Computed values

| Compound | Space group | Case | experimental value | Functional | Remark | Result |
|---|---|---|---|---|---|---|
| LaSc3 | P-6m2, #187 | - | - | HSE | - | volume per atom 28.1 Å³ per atom |
| BaMgS2 | Cmcm | - | - | GGA-PBEsol | - | volume per atom 25.5 Å³ per atom |
| Ge3Se4Sn3Te2 | Cm, #8 | - | - | SOGGA | - | volume per atom 25.0 Å³ per atom |
| SnIn4Se7 | P-3m1 | - | - | rVV10 | - | formation energy per atom -0.46 eV per atom |
| CaLaRu2Sn2 | P4mm, #99 | - | - | MACE-MPA-0 (machine-learned potential) | - | elastic constant C44 20.96 GPa; Poisson's ratio ν_H in the Hill approximation 0.289; longitudinal wave velocity of the polycrystalline aggregate 3.778 km s⁻¹; aggregate shear-wave velocity V_S 2.059 km s⁻¹; Θ_D (elastic) 233.9 K |
| Y4AsP2Te | Cmmm | on the lattice of Sc4AsP2Te | - | HSE | - | density of states N(E) averaged over approximately E_F ± 0.2 eV 0.174 states/eV per atom |
| C2InSc4Si | P-6m2, #187 | - | - | SevenNet-l3i5 (machine-learned potential) | - | bulk elastic modulus 97 GPa |
| AgAuV10 | C2/m, #12 | - | - | GGA-PBEsol | without LO-TO splitting | ω_max(Γ) 326 cm^-1 |
| Ag2In | C2/c, #15 | - | - | r²SCAN | - | formation energy per atom -0.05 eV per atom |
| Al2GaN3 | I4/mmm, #139 | biaxially strained by -1.6% in the (001) plane | Al2GaN3 (alloy, P63mc): band gap 4.87 eV (film, optical transmittance and reflectance) | mTASK | - | calculated minimum direct band gap 4.982 eV |
| ordered Zn0.5Cd0.5Sb2 | Pc, #7 | - | - | LDA | - | calculated energy band gap 0.58 eV |
| NbPt3 | Pm-3m, #221 | - | - | AM05 | - | density of states N(E) averaged over approximately E_F ± 0.2 eV 1.381 states/eV per atom; average v_F 2.482 10⁵ m/s |
| Hf2MoSi2Zr | Fmm2, #42 | - | - | GGA-PBEsol | - | intrinsic resistivity at 300 K 40.4 micro-ohm cm |
| ordered Mg0.6Zn0.4Se | C2/m, #12 | - | - | GW (G0W0 from r2SCAN) | - | calculated minimum direct band gap 1.623 eV |
| NiO4W | P-1, #2 | - | - | MACE-MPA-0 (machine-learned potential) | not the ground state | lowest optical phonon frequency at Γ (imaginary shown as negative) 107.3 cm^-1 |
| AgCu6In | P-6m2, #187 | - | - | PET-OMAD-S (machine-learned potential) | - | formation energy per atom 0.04 eV per atom |
| CdPbGeO4 | Pmc21 | - | - | mBEEF | doubtful: the cell isn't fully relaxed | formation energy per atom -1.04 eV per atom |
| Nb2Si2Zr | P4/mbm, #127 | - | - | r²SCAN | - | density of states N(E) averaged over approximately E_F ± 0.2 eV 0.231 states/eV per atom |
| LaPt2Y | Amm2, #38 | biaxially strained by +0.8% in the (001) plane | - | r²SCAN | without LO-TO splitting | ω_max(Γ) 151 cm^-1 |
| CrMo2Pt8W | I4/mmm, #139 | - | - | MACE-MPA-0 (machine-learned potential) | - | volume per atom 15.3 Å³ per atom |
| Cu3HgS3Te | R3m, #160 | - | - | HSE | - | calculated energy band gap 0.00 eV |
| F6KRbZr | P312, #149 | - | - | PET-MAD-S 1.6 (machine-learned potential) | - | elastic constant C44 9.34 GPa; Poisson's ratio ν_H in the Hill approximation 0.291; longitudinal wave velocity of the polycrystalline aggregate 3.190 km s⁻¹; aggregate shear-wave velocity V_S 1.731 km s⁻¹; Θ_D (elastic) 209.2 K |
| AtCaHO | C2/m, #12 | - | - | HSE03 | - | directional harmonic mean hole mass ⟨1/m_h*⟩⁻¹ 0.674 m0; Voigt–Reuss–Hill shear modulus 8.17 GPa; E_Hill 21.66 GPa; Poisson's ratio ν_H in the Hill approximation 0.326; longitudinal wave velocity of the polycrystalline aggregate 2.555 km s⁻¹; aggregate shear-wave velocity V_S 1.298 km s⁻¹ |
| kotulskite (PdTe) | - | - | - | HSE | without LO-TO splitting | ω_max(Γ) 180 cm^-1 |